Simulation summary

Bi7O5F11 [C2] was studied in PBE+D3, where its formation energy equals -2.09 eV/atom.

Within PBE0, antifluorite PbMg2 is found to have a unit cell dimension a of 6.828 Å. In experiments on it, a = 6.836 Å (antifluorite, 298 K).

wurtzite-derived BeSiN2 was studied in optB86b-vdW, where its G (polycrystalline average) equals 176 GPa, its aggregate Young's modulus equals 418 GPa, its ν_iso equals 0.190, its second-order elastic constant C11 equals 498 GPa, its second-order elastic constant C12 equals 121 GPa and its second-order elastic constant C13 equals 76.8 GPa.

Within rev-vdW-DF2, monoclinic HfO2 [#14] is found to have a unit cell dimension a of 5.120 Å, a unit-cell parameter b of 5.198 Å, a lattice constant c of 5.298 Å and a β angle of 99.52 degrees. Experiment gives it a = 5.117, b = 5.175, c = 5.291 Å (on the paper's own axes).

Within PET-OMATPES (a learned potential that was trained on r2SCAN), at its own relaxed structure and not DFT's, calcite-type CoCO3 is found to have a formation energy of -1.34 eV/atom. Experiment gives CoCO3 (R-3c) a formation enthalpy of -702.5 kJ/mol (hexagonal, 298 K).

Within r2SCAN+rVV10, KEuGeS4 [P21] is found to have a formation energy of -1.31 eV/atom.

orthorhombic SnSr2Se5 [#18] was studied in r2SCAN+rVV10, where its atomization energy per atom equals 4.00 eV/atom.

orthorhombic CuMg2 [#70] was studied in r2SCAN+D4, where its cell volume per atom equals 17.6 Å³/atom. As measured, it has a volume of 18.22 Å³/atom (diffraction).

NbN [Fm-3m] was studied in MACE-MPA-0 (a learned potential that was trained on PBE), at its own relaxed structure and not DFT's, where its cell volume per atom equals 11.0 Å³/atom. Experiment gives it a volume of 10.50 Å³/atom (diffraction).

zinc-blende HgSe [#216] was studied in SCAN, where its formation energy equals -0.19 eV/atom. Experimentally, HgSe (F-43m) has a formation enthalpy of -59.5 kJ/mol (298 K).

Within optB88-vdW, rhombohedral RbBO2 [#167] is found to have a calculated minimum direct band gap of 4.07 eV.

BiTeCl [P63mc] was studied in HSE06 hybrid DFT, where its formation energy equals -0.62 eV/atom. In experiments on BiTeCl (P63mc), the formation enthalpy is -165.2 kJ/mol (298 K, from decomposition vapour pressure data).

1T-PdTe2 was studied in optB86b-vdW, where its unit cell dimension a equals 4.073 Å and its lattice constant c equals 5.148 Å. In the lab, PdTe2 (P-3m1) shows a = 4.037, c = 5.13 Å (X-ray diffraction).

monoclinic NaSb [#14] (structure relaxed with r2SCAN+rVV10) was studied in PBE0, where its calculated minimum direct band gap equals 1.71 eV. As measured, it has a band gap of 0.8 eV (monoclinic, approximate).

Within MS2, rock-salt NbC is found to have a second-order elastic constant C33 of 711 GPa, a second-order elastic constant C44 of 179 GPa and a second-order elastic constant C66 of 179 GPa. In the lab, NbC (Fm-3m) shows a C44 of 150 GPa (rock salt, single crystal).

Within optB86b-vdW, monoclinic V4Ba2Te3O18 [#15] is found to have a cell volume per atom of 14.9 Å³/atom. In experiments on V4Ba2Te3O18 (C2/c), the volume is 15.09 Å³/atom (293 K, diffraction).

tetragonal GdC2 was studied in r2SCAN0, where its formation energy equals -0.25 eV/atom. In the lab, it shows a formation enthalpy of -25 kcal/mol, or -0.361 eV/atom (298 K).

Within B3LYP, tetragonal Cu2CeSi2 [#139] is found to have a net magnetic moment μ of 0.20 Bohr magnetons per atom.

monoclinic YCd4O10B3 [#8] was studied in r2SCAN meta-GGA, where its cell volume per atom equals 11.9 Å³/atom. As measured, it has a volume of 11.94 Å³/atom (293 K, diffraction).

Within PBE+D3, pyrite-type SiAs2 [Pa-3] is found to have a cell volume per atom of 18.1 Å³/atom. Experimentally, SiAs2 (Pa-3) has a volume of 18.21 Å³/atom (diffraction).

Within PBE0, Al2Be3Si6O18 beryl is found to have a static k value of 5.3. In experiments on it, the static permittivity is 6.75 (beryl).

Within rev-vdW-DF2, spinel CdCr2Se4 [Fd-3m] is found to have a second-order elastic constant C33 of 91.1 GPa, a second-order elastic constant C44 of 32.5 GPa and a second-order elastic constant C66 of 32.5 GPa.

Within HSE06 hybrid DFT, cubic Cr23C6 [#225] is found to have a Cr spin moment of 3.62 μB.

Cs2SnP2Se6 [P21/c] (on the r2SCAN+rVV10 structure) was studied in r2SCAN+rVV10 with independent particles and HSE06's gap, where absorption reaches 1 per μm, where its calculated opt. band gap equals 2.79 eV. Experiment gives it a band gap of 2.06 eV (monoclinic).

Within DFT (PBEsol), cubic Y2O3 is found to have a cell volume per atom of 14.7 Å³/atom. Experimentally, Y2O3 (Ia-3) has a volume of 14.91 Å³/atom (diffraction).

FeCr2O4 [Fd-3m] was studied in revPBE, where its second-order elastic constant C33 equals 234 GPa, its second-order elastic constant C44 equals 83.1 GPa and its second-order elastic constant C66 equals 83.1 GPa. Measurements on it find a C44 of 116.7 GPa (chromite, single crystal, 298 K).

hexagonal ReB4 [#194] was studied in rVV10, where its unit cell dimension a equals 2.946 Å and its lattice constant c equals 10.875 Å. In experiments on it, a = 2.93, c = 10.815 Å (hexagonal, puckered boron layers linked by B2 dumbbells, 300 K, synchrotron powder XRD).

Within RPBE, rhombohedral S [R-3] (remark: it relaxed far from the starting structure) is found to have a unit cell dimension a of 12.538 Å and a lattice constant c of 6.228 Å. Measurements on it find a = 10.818, c = 4.28 Å (rhombohedral, S6 rings, 298 K, X-ray diffraction).

FeSi-type RuGe was studied in vdW-DF3-opt2, where its cell volume per atom equals 14.4 Å³/atom.

Within optB86b-vdW, Pb5Ge3O11 [P3] is found to have a second-order elastic constant C33 of 92.8 GPa, a second-order elastic constant C44 of 20.1 GPa and a second-order elastic constant C66 of 21.0 GPa. As measured, it has a C33 of 93 GPa (298 K, ultrasonic pulse superposition), a C44 of 22.4 GPa (298 K, ultrasonic pulse superposition) and a C66 of 21.1 GPa (298 K, ultrasonic).

Within DFT (PBE), orthorhombic FeSO4 [#62] is found to have a cell volume per atom of 12.3 Å³/atom. Experiment gives FeSO4 (Pnma) a volume of 11.81 Å³/atom (293 K, diffraction).

Within DD-r2SCANH with spin-orbit coupling, chalcopyrite CdSiAs2 (r²SCAN-relaxed geometry) is found to have a calculated band gap of 1.45 eV. When CdSiAs2 (I-42d) is measured, the band gap is 1.6 eV.